In experiments on YVO4 (I41/amd), the volume is 13.28 Å³/atom (diffraction). r²SCAN gives wakefieldite (YVO₄) a volume of 13.3 Å³ per atom. mBEEF predicts that SrAg₂Al₅ in Immm has a density of states within about 0.4 eV of the Fermi level of 0.285 states/eV per atom. In experiments on bulk NbB (Cmcm), the band gap is 0 eV (a metal, no gap). HSE06 gives the (100) surface of CrB-type NbB in Cmcm (8.2 Å film) a calculated band gap of 0.00 eV. PBEsol predicts that a neutral Cu-on-Al antisite in Rh2CuAl in P4/mmm (32-atom cell) has a density of states within about 0.4 eV of the Fermi level of 0.900 states/eV per atom. PBEsol predicts that the (100) surface plane of Be₄B in P4/nmm (5.0 Å film) has a work function of 4.84 eV. MS1 gives a neutral vacant palladium site (site 2 of 4) in Pd₇In₃ in C2/m (30-atom cell, Pd-rich) (remark: doubtful: it includes the strain energy of another functional's geometry) a defect formation energy of 1.13 eV. HSE06 predicts that neutral interstitial hydrogen in SrRuIrO₆ in P312 (27-atom cell) (remark: doubtful) has a calculated widest gap near the Fermi level of 1.341 eV, a calculated gap between filled and empty levels of 1.341 eV, a net spin moment of the cell of 4 μB and a largest spin moment on one atom of 1.970 μB. r²SCAN predicts that substitutional calcium on the lanthanum site in La₂ZnGe in Fm3̄m (1 in 16) has a density of states within about 0.4 eV of the Fermi level of 0.663 states/eV per atom. r2SCAN+D4 predicts that a 2D slab of InSb₃STe₅ in Cm (3 layers) (remark: doubtful) has an electron affinity of 4.87 eV. PET-MAD-S 1.6 (machine-learned potential) gives Y₄Au₅In in P4/mmm a lowest optical phonon at the zone centre (negative if imaginary) of 24.90 cm⁻¹. PBEsol+D3 predicts that substitutional rubidium on the barium site in BaSe₂S in P4̄2₁m (1 in 8) (remark: doubtful: it includes the strain energy of another functional's geometry) has a substitution energy of 2.61 eV. HSE06 predicts that neutral interstitial hydrogen in NbRhPtZn in I4̄m2 (32-atom cell, from the pure elements) (remark: doubtful: it includes the strain energy of another functional's geometry) has a defect formation energy of 0.70 eV. r²SCAN predicts that a neutral vacant oxygen site (5-fold site) in Ba₂YZrO₆ in C2/m (30-atom cell) has a largest shift of a host atom of 0.296 Å. PBEsol predicts that substitutional thallium on the mercury site in AgHg₂GaTe₄ in I4̄2m (1 in 8) has a substitution energy of 0.53 eV. r²SCAN predicts that a neutral lanthanum-on-calcium antisite defect in BaCa₂LaAg₄ in R3̄m (32-atom cell, from the pure elements) has a defect formation energy of 0.18 eV. HSE06 predicts that Ba₃In₂As₄ in C2/m has a volume of 32.0 Å³ per atom. rVV10 gives substitutional nitrogen on the oxygen site in MoOCl₄ in I4 (1 in 4) a substitution energy of 4.15 eV. PBEsol predicts that AgSbSe in Pnma has an energy of formation of -0.04 eV per atom. PBEsol gives the (100) surface plane of V₃W₂Mo₃ in Immm (6.1 Å film) a calculated band gap of 0.00 eV. PBEsol gives the (110) surface plane of Sc₄PdGa₃ in P4/mmm (9.4 Å film) a density of states within about 0.2 eV of the Fermi level of 0.761 states/eV per atom. rev-vdW-DF2 gives ordered ScP₀.₅Sb₀.₅ in P4/mmm a density of states within about 0.4 eV of the Fermi level of 0.165 states/eV per atom. r²SCAN gives Ti4Cu3 in P6/mmm a calculated band gap of 0.00 eV. HISS gives the (112̄0) surface plane of RbEuS₂ in R3̄m (8.3 Å film) (remark: doubtful: this k-mesh is coarse for a metal) an ionization potential of 5.14 eV. LDA predicts that Sc₅Ru₄Ga in P4/mmm (remark: doubtful: it includes the strain energy of another functional's geometry) has an energy of formation of -0.57 eV per atom. HSE06 gives substitutional tungsten on the hafnium site in ordered Hf₀.₅Zr₀.₅N in Pmmn (1 in 8) a density of states within about 0.4 eV of the Fermi level of 0.236 states/eV per atom. r²SCAN predicts that Ge3SnPb4 in Cm has a density of 7.251 g/cm³, a mean distance to the nearest neighbour of 2.663 Å, a lattice constant a of 9.124 Å, a lattice constant b of 9.004 Å, a lattice constant c of 7.927 Å and a β of the conventional cell of 125.0 °. r2SCAN+rVV10 gives the (101̄0) surface plane of UOs₂ in P6₃/mmc (14.0 Å film) a density of states within about 0.2 eV of the Fermi level of 1.685 states/eV per atom. PET-OMat-S (machine-learned potential) gives CoPtCu₂ in I4/mmm a bulk modulus of 168 GPa. HSE06 predicts that PuRh2Si2 in I4/mmm (remark: not the ground state) has a density of states within about 0.4 eV of the Fermi level of 0.314 states/eV per atom, a spin polarisation near the Fermi level of 9.38 % and a largest spin moment on one atom of 4.816 μB. TM predicts that substitutional carbon on the arsenic site in InAs (1 in 16) has a calculated gap between filled and empty levels of 0.000 eV. r²SCAN gives Mn3Ir in Pm-3m (remark: doubtful) a mean Fermi velocity of 2.987 10⁵ m/s. r²SCAN gives substitutional sulfur on the antimony site (8-fold site) in BaSnZnSb₂ in Cc (1 in 12) a substitution energy of -0.62 eV.